DFT results

Crystal, Symmetry, System, observed, Functional, Remark, Result
zinc blende boron monophosphide(1 1 0), F-43m, d_slab = 9.6 Å, -, HSE06, -, IP 6.1 eV
tungsten digermanide(1 0 1), I4/mmm, d_slab = 9.3 Å, -, r2SCAN, doubtful: it includes the strain energy of another functional's geometry, surface energy γ 1.6 J m-2
In2SeS, P-3m1, "nanosheet, 3L", -, PBE+D3(BJ), -, computed minimum direct energy gap 1.021 eV
Zn2HgCd2S5, R3m, "Cu at the Zn position (Cu_{Zn}) (site 2 of 2), substitution level 1/8", -, r2SCAN, -, ΔE_sub 1.9 eV
AlGaIn2Se3S3, P1, -, -, PBE+D4+SOC, -, ΔH_mix relative to In2GaAlSe6 (R3) and In2GaAlS6 (R3) 10.56 meV/atom
Si2CO6, C2, "neutral H in an interstitial position (H_{i}), 36-atom supercell, elemental reference states", -, PBEsol, -, formation energy 2.0 eV
W2S3Se, R3m, "neutral W monovacancy (V_{W}) (next to 6 S), 24-atom supercell, elemental reference states", -, revTPSS, doubtful: it includes the strain energy of another functional's geometry, formation energy 6.4 eV
In6N5P, P3m1, -, -, PET-OMat-S (machine-learned potential), -, ΔEf 0.1 eV per atom
VLaLiO4(1 0 0), P4/nmm, d_slab = 7.6 Å, -, HSE03, -, maximum spin magnetic moment on a single atom 0.735 Bohr magnetons
tetragonal zirconium oxide(1 0 0), -, d_slab = 9.0 Å, "ZrO2 (tetragonal, P42/nmc): mean surface energy 0.9 J/m² (powder, nanostructure, surface enthalpy, nanocrystalline, area from XRD crystallite size, oxide melt solution calorimetry)", LDA, doubtful: it includes the strain energy of another functional's geometry, surface energy γ 2.0 J m-2
V2CB(1 1 0), P4/mmm, d_slab = 6.3 Å, -, PBE, -, surface energy γ 1.4 J m-2
Cd4Rb3KCl12, Im-3m, -, -, PBE+D3, doubtful: it includes the strain energy of another functional's geometry, ΔH_mix relative to RbCdCl3 (Pm-3m) and KCdCl3 (Pm-3m) -0.044 meV/atom
CdBrI, P3m1, "nanosheet, 4L", -, r2SCAN+rVV10, doubtful, IP 6.8 eV
ZrHf4N5(0 1 0), Immm, d_slab = 9.1 Å, -, PBE, -, surface energy γ 1.5 J m-2
ZnCdO2, P3m1, "-0.75% biaxial strain in the (0001) plane, indexed on the ordered cell", -, PBEsol, -, a 3.354 Å; cell parameter along the c axis 5.677 Å
Al2In2AsPSb2, Pmm2, -, -, PBE, -, a 4.301 Å; length of lattice vector b 4.362 Å; cell parameter along the c axis 12.28 Å
pyrite-type NiS2, Pa-3, -, "volume 15.32 Å³/atom (295 K, diffraction)", PET-OMat-S (machine-learned potential), -, volume per atom 15 Å3/atom
TiHfN2, P4/mmm, "Bi at the Hf position (Bi_{Hf}), substitution level 1/8", -, PBEsol, -, electronic DOS in a window of about ±0.4 eV centered on the Fermi energy 0.369 states/eV per atom
InSbSeTe2, R3m, -, -, rVV10+SOC, doubtful: it includes the strain energy of another functional's geometry, ΔEf -0.2 eV per atom
β-molybdenum(IV) telluride, -, "nanosheet, 1-layer-thick film", -, PBE+D2, -, electronic DOS in a window of about ±0.2 eV centered on the Fermi energy 0.259 states/eV per atom
Hg3SeTe2, I-4m2, "I at the Se position (I_{Se}), substitution level 1/5", -, r2SCAN, doubtful, ΔE_sub -0.1 eV
α-MgCl2, R-3m, "sheet, 1 layer", -, PBE+D3(BJ), -, electron band mass 0.41 mₑ
indium(II) sulfide, P63/mmc, "nanosheet, 2L", -, PBE+D3(BJ), -, E_vac − E_CBM 4.7 eV
zinc-blende AlAs, F-43m, "(110) surface, 6.0 Å film", bulk AlAs (F-43m): band gap 2.2 eV (0 K), HSE06, -, computed electronic band gap 1.0 eV
SnAl2Zn3O8, Cm, "neutral O monovacancy (V_{O}) (site 8 of 8), 28-atom supercell, elemental reference states", -, r2SCAN+D3(BJ)-ATM, doubtful: it includes the strain energy of another functional's geometry, formation energy 4.5 eV
tantalum(V) oxide(0 1 0), Cmmm, d_slab = 6.5 Å, bulk Ta2O5 (phase not stated): band gap 4.0 eV, PBE0@PBE, -, computed electronic band gap 4.5 eV
NiPdPtFe3, Amm2, -, -, r2SCAN, -, electronic DOS in a window of about ±0.4 eV centered on the Fermi energy 0.563 states/eV per atom; degree of spin polarisation around EF -52.91 %; maximum spin magnetic moment on a single atom 3.136 Bohr magnetons
RuOsAs4, P2/m, "neutral As monovacancy (V_{As}) (next to 1 As, 1 Os and 2 Ru), 24-atom supercell, elemental reference states", -, PBEsol, doubtful: it includes the strain energy of another functional's geometry, formation energy 3.8 eV
In2GaAlN4, P21, "neutral N vacancy (next to 1 Ga and 3 In), 32-atom cell, from the pure elements", -, r2SCAN, -, formation energy 2.1 eV
Nb3O7F, Cmmm, -, -, LDA, -, volume per atom 12 Å3/atom
Nb2TaC3(0 0 1), Immm, d_slab = 19.0 Å, -, PBEsol, -, WF 3.8 eV
FeSi-type OsSi, P213, -, formation enthalpy -65.2 kJ/mol (298 K), SevenNet-0+D3(BJ) (machine-learned potential), -, ΔEf -0.5 eV per atom